Mo3WS8, sheet, +0.8% biaxial strain in its plane by GFN1-xTB (tight binding) => calculated band gap 1.31 eV
trigonal SnSi₅C₆ [P3m1] by HSE06@PBE => calculated band gap 1.60 eV
monoclinic Sn₃Ge₃N₈ [C2], +0.5% uniaxial strain parallel to [100] by GLLB-SC => calculated band gap 1.69 eV
monoclinic Cu₂In₂S₃Se [C2], +0.5% uniaxial strain parallel to [010] by r2SCANh+D4 => calculated band gap 0.93 eV [measured: CuInSe0.5S1.5 (alloy, I-42d): band gap = 1.33 eV (film, 295 K, optical transmission)]
monoclinic manganese(II) chloride (MnCl₂) [C2/m] by HSE06 => calculated band gap 4.89 eV
spinel magnesium gallate [Fd3̄m] by HSE06@PBE => calculated band gap 5.00 eV
CoCu3 [Cmmm], +1% uniaxial strain along [100] by PBE => calculated band gap 0.00 eV
boron nitride (BN), two-dimensional (2D) nanosheet by MS2 => calculated band gap 4.91 eV
zinc-blende aluminum phosphide by PBEsol => calculated band gap 1.45 eV [measured: band gap = 2.45 eV (300 K, indirect)]
tetragonal MgAg₅Cd₄ [P4/mmm] by r2SCAN => calculated band gap 0.00 eV
cubic LiCNi₃ [Pm3̄m] by WC => calculated band gap 0.00 eV
tetragonal Cs₂NaBiI₆ [I4/mmm] by PBEsol+D3 => calculated band gap 2.05 eV
WMoTe₄, two-dimensional (2D) nanosheet by PBE => calculated band gap 1.01 eV
rhombohedral Y₂AlInN₄ [R3m] by PBEsol => calculated band gap 0.94 eV
monoclinic Co₂GeSi [P2₁], -1% isotropic strain within the (001) plane by PBEsol => calculated band gap 0.00 eV
trigonal MgPb₂S₂Se [P3m1] by LDA => calculated band gap 0.72 eV